Computed values

| crystal | symmetry | system | functional | volume [Å³/atom] | measured |
|---|---|---|---|---|---|
| Sr2AlH4(BH4)2Cl | C222_1 | - | r2SCAN meta-GGA | 14 | - |
| TiVAl6 | P4/mmm | - | r2SCAN meta-GGA | 15 | - |
| Ra2LaPaO6 | P2_1/c | - | r2SCAN meta-GGA | 18 | - |
| CsRbMgPb | P4/nmm | no spin | r2SCAN meta-GGA | 53 | - |
| lanthanum borate | Pnma | - | GGA-PBEsol | 12 | volume = 12.39 Å³/atom (296 K, diffraction) |
| Rb3YBr6 | R3 | - | r2SCAN0 | 41 | - |
| cesium thallium trichloride | R-3 | - | r2SCAN+rVV10 | 33 | - |
| BaLa4Sb4Se | I4/mmm | - | r2SCAN meta-GGA | 36 | - |
| NaRuO2 | P-1 | nonmagnetic calculation | r2SCAN+rVV10 | 10 | NaRuO2 (R-3m): volume = 10.84 Å³/atom (diffraction) |
| potassium tetrachloroborate | P6_3 | - | GGA-PBE | 31 | - |
| copper(I) iodide | P3m1 | - | vdW-DF-cx | 26 | CuI (F-43m): volume = 29.08 Å³/atom (diffraction) |
| Ba3Er2O6 | Cmce | - | r2SCAN meta-GGA | 18 | - |
| TaI3Br | Cm | - | r2SCAN+rVV10 | 35 | - |
| BeSiO3 | R-3m | - | r2SCAN meta-GGA | 11 | - |
| MgNi2Cl6 | C2/m | - | r2SCAN+U | 22 | - |
| Fe2N | P-1 | - | r2SCAN meta-GGA | 10 | Fe2N (P-31m): volume = 9.75 Å³/atom (diffraction) |
| NdRe2B2 | Fddd | - | GGA-PBE | 16 | - |
| orthorhombic perovskite barium cerate | Pnma | - | r2SCAN meta-GGA | 16 | volume = 17.02 Å³/atom (298 K, diffraction) |
| K2CuMnBr6 | P4/mbm | - | r2SCAN+U+rVV10 | 27 | - |
| Sc3Os2B | Fd-3m | - | r2SCAN meta-GGA | 17 | - |
| ScSbO3 | R-3 | - | optB86b-vdW | 16 | - |
| ZnSb2Te4 | Fd-3m | - | r2SCAN meta-GGA | 33 | - |
| NiMn2S3 | P6_3/mcm | - | r2SCAN+rVV10 | 16 | - |
| GdYSc2O6 | Pmc2_1 | - | GGA-PBE | 13 | - |
| CaPSe3 | P2_1/c | - | GGA-PBE | 26 | volume = 24.90 Å³/atom (diffraction) |
| LuBi(BO3)2 | P-1 | - | r2SCAN meta-GGA | 12 | - |
| Cs3Pd6Se8 | Amm2 | - | GGA-PBEsol | 30 | - |
| A15 V3Ge | Pm-3n | - | r2SCAN meta-GGA | 13 | volume = 13.69 Å³/atom (diffraction) |
| Ti3O2F5 | Immm | - | r2SCAN meta-GGA | 11 | - |
| vacancy-ordered double perovskite potassium hexachloropalladate(IV) | - | - | r2SCAN+rVV10 | 25 | volume = 24.86 Å³/atom (diffraction) |
| K2CoI4 | I-42m | - | r2SCAN meta-GGA | 58 | - |
| chalcopyrite beryllium silicon nitride | I-42d | - | HSE06 hybrid DFT | 8 | BeSiN2 (Pna21): volume = 8.36 Å³/atom (diffraction) |